Computed values

Task: estimate the GFN1-xTB (tight binding) result for Ga2AlP3 (space group No. 156).
Answer: volume 22.1 Å³/atom

Task: estimate the rigid-ion Morse (force field) result for BaCaTi2O6 (space group No. 38) (remark: doubtful).
Answer: volume 12.1 Å³/atom

Task: estimate the DFT (PBEsol) result for K2LiVS4 (space group No. 70) (biaxially strained by -2% in the (001) plane).
Answer: volume 24.2 Å³/atom

Task: estimate the DFT (PBEsol) result for GeSi3 (space group Cm).
Answer: volume 20.6 Å³/atom

In the lab, unstrained Cr5B3 (I4/mcm) shows a volume of 9.18 Å³/atom (diffraction).
Task: estimate the DFT (PBE) result for Cr5B3 (space group I4/mcm) (-2.4% uniaxial strain along [001]).
Answer: volume 9.1 Å³/atom

Task: estimate the PBE+U result for Mn4PbO8 (space group No. 12).
Answer: volume 13.1 Å³/atom

As measured, MgAl2C2 (P-3m1) has a volume of 11.49 Å³/atom (298 K, diffraction).
Q: What does DFT (PBEsol) give for T2-MgAl2C2?
A: The volume is 11.4 Å³/atom.

Q: What does DFT (PBEsol) give for Ag5As (space group No. 155)?
A: The volume is 17.0 Å³/atom.